With BLYP, we obtain for Ta6CN2 (P312) (+0.8% biaxial strain in the (10-10) plane) a density of states within about 0.2 eV of the Fermi level of 0.321 states/eV per atom, an energy relative to the unstrained cell of 2.723 meV/atom and a mean in-plane stress, positive in tension of 3.634 GPa.
Calculations on PdAuPb4 (I422) with TPSS yield a density of states within about 0.2 eV of the Fermi level of 0.443 states/eV per atom.
Experimentally, unstrained TiN (Fm-3m) has a Young's modulus of 440 GPa. Experimentally, unstrained TiN (cubic, Fm-3m) has a shear modulus of 192 GPa, a C11 of 625 GPa and a C12 of 165 GPa. Calculations on TiN (Fm-3m) (using the ScN cell parameters) with PBEsol yield a density of states within about 0.2 eV of the Fermi level of 0.524 states/eV per atom, a mean Fermi velocity of 5.980 10⁵ m/s, a shear modulus (Hill average) of 115.4 GPa, a Young's modulus (Hill average) of 266.8 GPa, an elastic constant C11 of 246.8 GPa and an elastic constant C12 of 70.52 GPa.
Calculations on infinite-layer CaCuO2 with PBE yield a density of states within about 0.2 eV of the Fermi level of 0.176 states/eV per atom and a mean Fermi velocity of 6.658 10⁵ m/s.
Calculations on Hf2Ta3C5 (R-3m) (under uniaxial strain of -1% in the [1-100] direction) with RPBE yield a density of states within about 0.2 eV of the Fermi level of 0.255 states/eV per atom, an energy relative to the unstrained cell of 1.918 meV/atom and a uniaxial stress, positive in tension of -5.099 GPa.
With r2SCAN, we obtain for EuNbO3 (Pm-3m) (remark: doubtful) a density of states within about 0.2 eV of the Fermi level of 0.276 states/eV per atom and a spin polarisation near the Fermi level of 6.71 %.
Calculations on HfMoN2 (P-6m2) (at 10 GPa) with r2SCAN yield a density of states within about 0.2 eV of the Fermi level of 0.249 states/eV per atom and a mean Fermi velocity of 2.397 10⁵ m/s.
With PBE, we obtain for B2 AuZn (Pm-3m) a density of states within about 0.2 eV of the Fermi level of 0.237 states/eV per atom and a mean Fermi velocity of 14.88 10⁵ m/s.
With PBEsol, we obtain for In (Im-3m) (under uniaxial strain of -1% in the [111] direction) a density of states within about 0.2 eV of the Fermi level of 0.452 states/eV per atom, a mean Fermi velocity of 15.32 10⁵ m/s, an energy relative to the unstrained cell of 0.258 meV/atom and a uniaxial stress, positive in tension of -0.267 GPa.
Calculations on LiCdB2 (P-6m2) (at 6 GPa) with RPBE+D3 yield a density of states within about 0.2 eV of the Fermi level of 0.190 states/eV per atom and a mean Fermi velocity of 9.618 10⁵ m/s.
Calculations on CoNiSn2 (Pmm2) with PBEsol yield a density of states within about 0.2 eV of the Fermi level of 0.599 states/eV per atom, a mean Fermi velocity of 2.958 10⁵ m/s, a spin polarisation near the Fermi level of -51.35 % and a largest spin moment on one atom of 0.482 μB.
With PBE, we obtain for Na2VOsO6 (R-3) a density of states within about 0.2 eV of the Fermi level of 0.337 states/eV per atom.
With r2SCAN, we obtain for Cs4Sn3S3 (Fmm2) (remark: doubtful) a density of states within about 0.2 eV of the Fermi level of 0.293 states/eV per atom.
Calculations on CuSbTe2 (R3m) (at 2 GPa) with PBE yield a density of states within about 0.2 eV of the Fermi level of 0.415 states/eV per atom and a mean Fermi velocity of 4.134 10⁵ m/s.
With r2SCAN+SOC, we obtain for WGeSi (I4mm) a density of states within about 0.2 eV of the Fermi level of 0.100 states/eV per atom.
With WC, we obtain for FeTaS4 (P-6m2) (+3% biaxial strain in the (0001) plane) a density of states within about 0.2 eV of the Fermi level of 0.683 states/eV per atom, a spin polarisation near the Fermi level of -20.04 % and a largest spin moment on one atom of 1.622 μB.
Experimentally, Au (Fm-3m) has a shear modulus of 27 GPa, a Young's modulus of 79 GPa, a C11 of 192.3 GPa (fcc, 300 K) and a C12 of 157 GPa (fcc). With PBEsol, we obtain for face-centered cubic Au a density of states within about 0.2 eV of the Fermi level of 0.285 states/eV per atom, a mean Fermi velocity of 13.35 10⁵ m/s, a shear modulus (Hill average) of 25.54 GPa, a Young's modulus (Hill average) of 73.07 GPa, an elastic constant C11 of 193.8 GPa and an elastic constant C12 of 165.6 GPa.
With r2SCAN, we obtain for Cu2SiP2 (Pmmm) (at 10 GPa) a density of states within about 0.2 eV of the Fermi level of 0.339 states/eV per atom.
Calculations on NiSn (Pm-3m) with LDA yield a density of states within about 0.2 eV of the Fermi level of 0.524 states/eV per atom, a mean Fermi velocity of 6.156 10⁵ m/s, a shear modulus (Hill average) of 11.48 GPa, a Young's modulus (Hill average) of 33.57 GPa, an elastic constant C11 of 181.5 GPa and an elastic constant C12 of 130.6 GPa.
Calculations on TiAuCu2 (P4/mmm) with LDA yield a density of states within about 0.2 eV of the Fermi level of 0.948 states/eV per atom, a spin polarisation near the Fermi level of 8.39 % and a largest spin moment on one atom of 0.163 μB.
Calculations on FeCoPdIr (Pmmm) with PBE yield a density of states within about 0.2 eV of the Fermi level of 1.076 states/eV per atom, a mean Fermi velocity of 3.146 10⁵ m/s, a spin polarisation near the Fermi level of -7.89 % and a largest spin moment on one atom of 2.907 μB.
With revPBE, we obtain for CoCuAl2 (P4/mmm) (at 5 GPa) a density of states within about 0.2 eV of the Fermi level of 0.321 states/eV per atom, a mean Fermi velocity of 6.378 10⁵ m/s, a spin polarisation near the Fermi level of 9.34 % and a largest spin moment on one atom of 0.560 μB.
In experiments on Rh (Fm-3m), the shear modulus is 153 GPa. In experiments on Rh (fcc, Fm-3m), the Young's modulus is 380 GPa (sample of hardness 135 HB). With PBE, we obtain for Rh (Fd-3m) a density of states within about 0.2 eV of the Fermi level of 2.024 states/eV per atom, a spin polarisation near the Fermi level of -1.08 %, a shear modulus (Hill average) of 77.65 GPa, a Young's modulus (Hill average) of 206.1 GPa, an elastic constant C11 of 279.7 GPa and an elastic constant C12 of 157.6 GPa.
With LDA, we obtain for AuSbO2 (R-3m) (at 5 GPa) (remark: doubtful) a density of states within about 0.2 eV of the Fermi level of 0.086 states/eV per atom.